{"formula": "ZnO", "sg": "I4/mmm", "case": "Fe substituting for Zn, under -0.8% of biaxial strain in the (001) plane, 25% Fe", "xc": "DFT-PBEsol", "lattice parameter a [Å]": 2.998, "unit cell dimension c [Å]": 4.357, "average of the 6 shortest interatomic distances from the doping site [Å]": 2.147, "ΔV/V (per-atom volumes) [%]": 0.968}
{"formula": "Re₂Nb₂TaSc", "sg": "Imm2", "xc": "DFT-PBE", "ρ_calc [g/cm^3]": 11.97, "⟨dNN⟩ [Å]": 2.802, "lattice parameter a [Å]": 5.301, "b-axis length [Å]": 5.459, "unit cell dimension c [Å]": 7.516, "mean Nb–neighbor distance (6 nearest neighbors) [Å]": 2.692}
{"formula": "SiS₂", "sg": "P4₂/nmc", "xc": "DFT (LDA)", "theoretical Eg^dir [eV]": 1.786}
{"formula": "SnPbTe₂", "sg": "Pmma", "case": "In dopant on a Pb site (InPb), 12.5% In substitution", "xc": "DFT-PBE", "average DOS within approximately ±0.4 eV of the Fermi level [states/eV per atom]": 0.164}
{"formula": "Ta3NbS8", "sg": "Pmm2", "xc": "optB88-vdW", "remark": "doubtful", "average DOS within approximately ±0.4 eV of the Fermi level [states/eV per atom]": 0.632}
{"formula": "ordered Zn₀.₂₅Cd₀.₂₅Hg₀.₅S", "sg": "P4̄2m", "xc": "MACE-MPA-0 (machine-learned potential)", "mean atomic volume [A^3/atom]": 25.0}
{"formula": "NiCoSi₂", "sg": "P2₁", "case": "(100) slab, 4.4 Å thick film", "xc": "DFT-PBE", "work function φ [eV]": 4.72}
{"formula": "alpha-LiH₂N", "sg": "I4̄", "case": "neutral H vacancy (VH) (site 1 of 2), 32-site supercell", "xc": "DFT (LDA)", "net spin magnetisation per cell [μ_B]": 1, "maximum site-projected spin moment [μ_B]": 0.280}
{"formula": "face-centered cubic Rh", "xc": "DFT (LDA)", "average DOS within approximately ±0.4 eV of the Fermi level [states/eV per atom]": 1.441}
{"formula": "TiSiC₂", "sg": "P6₃mc", "case": "(101̄0) slab, 8.4 Å thick film", "xc": "DFT-PBE", "surface formation energy [J/m2]": 1.87}
{"formula": "ordered Sn₀.₅Ge₀.₅Sb₂Te₄", "sg": "P1̄", "case": "neutral Sb vacancy (VSb) (site 1 of 2), 28-atom simulation cell, with respect to the elemental phases", "xc": "DFT-PBE", "remark": "doubtful: it includes the strain energy of another functional's geometry", "defect formation enthalpy ΔHf [eV]": 0.16}
{"formula": "hexagonal NiS", "case": "(112̄0) slab, 8.5 Å thick film", "lab value": "bulk NiS (hexagonal NiAs-type, low-temperature phase, P63/mmc): band gap = 0.15 eV (single crystal, optical reflectivity)", "xc": "r2SCAN+rVV10", "theoretical electronic band gap [eV]": 0.00}
{"formula": "ordered LiSe₀.₂₅S₀.₇₅", "sg": "P3m1", "xc": "PET-OMat-S (machine-learned potential)", "mean atomic volume [A^3/atom]": 17.1}
{"formula": "In2Al8P5Sb4As", "sg": "Cm", "xc": "DFT-PBE", "harmonic mean of the directional hole effective masses [m_0]": 0.290, "alloy formation enthalpy from the Cm parent compounds In₂Al₈P₅Sb₅ and In₂Al₈P₅As₅ [meV/atom]": 6.309}
{"formula": "tetragonal HfO₂", "case": "neutral interstitial Cu atom (Cuᵢ), 24-site supercell", "lab value": "undoped HfO2 (phase not stated): band gap = 5.8 eV", "xc": "DFT-PBEsol", "remark": "doubtful: the moment doesn't fit the electron count, so bands are partly filled on this k-mesh", "theoretical largest Eg near the Fermi energy [eV]": 2.623, "theoretical energy gap between occupied and unoccupied states [eV]": 0.000}
{"formula": "PtAuMg6", "sg": "P-6m2", "xc": "DFT-PBE", "mean atomic volume [A^3/atom]": 18.7}
{"formula": "InS", "sg": "P6₃/mmc", "case": "2D sheet, 1 layer thick", "xc": "DFT-r2SCAN", "valence band maximum below the vacuum level [eV]": 6.70}
{"formula": "NbZrHfN₃", "sg": "I4mm", "case": "(110) slab, 8.9 Å thick film", "xc": "DFT-PBEsol", "work function φ [eV]": 2.57}
{"formula": "LuNbO4", "sg": "P2/c", "xc": "DFT-PBE", "mean atomic volume [A^3/atom]": 11.9}
{"formula": "ordered W₀.₇₅Mo₀.₂₅Se₁.₅Te₀.₅", "sg": "Pmm2", "xc": "PBE+D3(BJ)", "lattice parameter a [Å]": 3.337, "b-axis length [Å]": 13.11, "unit cell dimension c [Å]": 5.764}
{"formula": "C54 TiSi₂", "case": "(100) slab, 6.0 Å thick film", "xc": "DFT (LDA)", "average DOS within approximately ±0.2 eV of the Fermi level [states/eV per atom]": 0.736}
{"formula": "AuCu3-type In₃Sc", "case": "(111) slab, 12.9 Å thick film", "xc": "PW91", "average DOS within approximately ±0.2 eV of the Fermi level [states/eV per atom]": 0.546}
{"formula": "Si-I", "case": "(111) slab, 15.8 Å film with H-terminated surfaces", "xc": "HSE06@PBE", "conduction band minimum below the vacuum level [eV]": 3.57}
{"formula": "WTaS₃Te", "sg": "P3m1", "case": "N dopant on a S site (NS) (site 3 of 3), 3.7% N substitution", "xc": "optB88-vdW", "average DOS within approximately ±0.4 eV of the Fermi level [states/eV per atom]": 0.386}